{"compound": "Pb2YNbO6", "space_group": "C2/m", "system": "+1.6% biaxial strain in the (001) plane", "method": "DFT-HSE06", "volume [Å³/atom]": 14.5}
{"compound": "CH7P7O4", "space_group": "#7", "system": "+1% biaxial strain in the (100) plane", "method": "r2SCAN+D3(BJ)", "volume [Å³/atom]": 14.6}
{"compound": "VPdPt", "space_group": "Fddd", "method": "DFT-PBEsol", "volume [Å³/atom]": 14.0}
{"compound": "Cr5B3", "space_group": "I4/mcm", "system": "+1.5% biaxial strain in the (001) plane", "method": "SCAN+rVV10", "volume [Å³/atom]": 9.1, "lab value": "unstrained Cr5B3 (I4/mcm): volume 9.18 Å³/atom (diffraction)"}
{"compound": "barium ruthenium iron oxide Ba2RuFeO6", "space_group": "#225", "method": "DFT-r2SCAN", "remark": "doubtful", "volume [Å³/atom]": 13.0}
{"compound": "Ga4Al3N2As5", "space_group": "R3m", "method": "PET-OMAD-S (machine-learned potential)", "volume [Å³/atom]": 19.1}
{"compound": "Ti2Co2Pd2GaAl", "space_group": "P-4m2", "method": "DFT-HSE06", "volume [Å³/atom]": 14.0}
{"compound": "Ru-Fe-Al compound Ru2FeAl", "space_group": "#225", "system": "+1.6% biaxial strain in the (110) plane", "method": "DFT-r2SCAN", "remark": "not the ground state", "volume [Å³/atom]": 13.4}